Simulation summary

MACE-MPA-0 (machine-learned potential) gives manganese nickel sulfide (MnNiS2) (Fd-3m) a bulk modulus of 80 GPa.
GGA-PBE predicts that yttrium palladium aluminum oxide (YPdAlO4) (I4mm) has an energy of formation of -2.0 eV/atom.
r2SCAN meta-GGA predicts that Nb2O5 (P2/m) has a computed band gap of 2.1 eV. Experiment gives it a band gap of 3.1 eV (monoclinic, powder, diffuse reflectance spectroscopy).
DFT-LDA gives magnesium cadmium zinc selenide (MgCd3Zn3Se7) (R3m) a computed smallest direct gap of 0.876 eV.
DFT-LDA predicts that indium gallium aluminum nitride (In2GaAl3N6) (P3m1) has a static permittivity of 29.
r2SCAN meta-GGA predicts that hafnium nitride (HfN) (P6_3/mmc) (remark: doubtful: it includes the strain energy of another functional's geometry) has an energy of formation of -1.9 eV/atom. Experiment gives HfN (cubic, Fm-3m) a formation enthalpy of -88.24 kcal/mol.
GGA-PBEsol predicts that tantalum niobium oxide (TaNbO4) (P2_1/c) has a lattice constant a of 5.713 Å, a lattice constant b of 4.927 Å, a lattice constant c of 5.712 Å, a density of 8.012 g/cm³, a mean distance to the nearest neighbour of 2.011 Å and a β of the conventional cell of 119.4 °.
r2SCAN meta-GGA gives palladium aluminum silicide (PdAl2Si2) (P-3m1) (remark: doubtful: it includes the strain energy of another functional's geometry) an energy of formation of 0.0 eV/atom.